| formula | space group | system | method | remark | result | experiment |
|---|---|---|---|---|---|---|
| Cu1 Hg1 Mn1 O4 | Cmcm | - | PBE+U | - | computed band gap on the k-point mesh, which may exceed the true gap (0 if below 0.1 eV) 0.00 eV | - |
| Ge1 Si3 | P-4m2 | -4.5% biaxial strain parallel to (001) | r2SCAN meta-GGA | without LO-TO splitting | highest-frequency Γ mode without LO–TO splitting 518 1/cm | Si0.75Ge0.25 (diamond-type random alloy, Fd-3m): highest zone-centre phonon 502 cm⁻¹ (film, 300 K, Raman scattering) |
| Cu5Ni2Pt | Pm | at 6 GPa | rVV10 | - | electronic density of states near the Fermi level (within about 0.2 eV) 0.664 states/eV per atom | - |
| Ca1 Hg1 La4 Se8 | I-4 | - | DFT (PBE) | - | ΔH_f -1.72 eV per atom | - |